DFT results

Ag2 Mo3 O12 Se1 (space group P21/c); r2SCAN meta-GGA; volume: 14.0 Å³ per atom
Br16 Ir3 Sc12 (space group P-1); r2SCAN+rVV10; volume: 27.6 Å³ per atom
Ag1 Au1 La2 (space group Pm); r2SCAN meta-GGA; volume: 28.2 Å³ per atom
Ag1 Bi1 Sr1 (space group P63/mmc); r2SCAN+rVV10; volume: 29.5 Å³ per atom [lab value: volume = 29.10 Å³/atom (diffraction)]
C11H14N4O9Zn (space group P-1); r2SCAN+rVV10; volume: 9.5 Å³ per atom
In2 Pd1 Sn4 Sr2 (space group I4/mmm); r2SCAN meta-GGA; volume: 27.3 Å³ per atom
Fe4Ir5Zn (space group P4/mmm); r2SCAN meta-GGA; volume: 13.4 Å³ per atom
Ag1 La2 Pt3 Sn4 (space group P-4m2); r2SCAN meta-GGA; volume: 23.1 Å³ per atom